Simulation summary

| Formula | Symmetry | lab value | Functional | Remark | Magnetic moment [μB per atom] |
|---|---|---|---|---|---|
| Fe2RuAl3 | P4/mmm | - | DFT (r2SCAN) | - | 0.00 |
| IrSiO4 | P2_1 | - | DFT (r2SCAN) | the magnetic order is undecided | 0.01 |
| Co3Si | Fm-3m | - | DFT (r2SCAN) | - | 1.07 |
| Mo5N4 | P6_3/mmc | - | DFT (r2SCAN) | - | 0.00 |
| Ni2HfZrS6 | P312 | - | r2SCAN+rVV10 | - | 0.00 |
| InGeO | C2/m | - | DFT (r2SCAN) | - | 0.00 |
| Ba3Zn2O5 | Pbca | - | DFT (r2SCAN) | - | 0.00 |
| bismuth manganite | P2_1/c | BiMnO3 (monoclinic distorted perovskite, C2/c): saturation moment per atom 0.784 μB (magnetization) | r2SCAN+U | - | 0.80 |
| LuVBi2 | R-3m | - | r2SCAN+rVV10 | - | 0.00 |
| Pt2O2(SeO3) | Cmc2_1 | - | r2SCAN+rVV10 | the magnetic order is undecided | 0.07 |
| Ti5Sn | P-3m1 | - | DFT (LDA) | - | 0.00 |
| Ca2Fe3RhAs4 | P4_2/mcm | - | DFT-PBEsol | - | 0.00 |
| La2Tc2O7 | Fd-3m | - | DFT (r2SCAN) | - | 0.00 |
| PdRuMoO6 | Pc | - | DFT (r2SCAN) | - | 0.02 |
| NiIn4C2 | C2/m | - | r2SCAN+rVV10 | - | 0.00 |
| Sr7Sn(BO3)6 | R-3 | - | DFT (r2SCAN) | - | 0.00 |
| TaIr | Cmcm | - | r2SCAN+rVV10 | - | 0.00 |
| Mn3Ag | Cmcm | - | DFT (r2SCAN) | - | 0.96 |
| Sn3Sb2Te6 | R-3m | - | r2SCAN+rVV10 | - | 0.00 |
| Al5As4P | I-4 | - | r2SCAN+rVV10 | - | 0.00 |
| CuFeSc2O5 | P-6m2 | - | r2SCAN+U+rVV10 | - | 0.00 |
| NiIr2O5 | C2/m | - | r2SCAN+U | the magnetic order is undecided | 0.04 |
| GdCuO3 | R-3c | - | r2SCAN+U | - | 0.00 |
| Mn3Al | Pm-3m | - | DFT (r2SCAN) | - | 0.00 |
| MgZnBeS3 | P21/c | - | r2SCAN+rVV10 | - | 0.00 |
| SrV3In5 | P4/nmm | - | DFT (r2SCAN) | - | 0.01 |
| Ge3WN4 | C2/c | - | DFT (r2SCAN) | - | 0.00 |
| ZnPtS2 | P-4m2 | - | r2SCAN+rVV10 | - | 0.00 |
| Ta2Cr3C2 | I4/mmm | - | DFT (r2SCAN) | - | 0.38 |
| Na2BeS2 | Ibam | - | hybrid DFT (HSE06) | - | 0.00 |
| GeSiN2S | R-3m | - | r2SCAN+rVV10 | - | 0.00 |
| NiZn2As2Br2 | P-3m1 | - | r2SCAN+rVV10 | the magnetic order is undecided | 0.00 |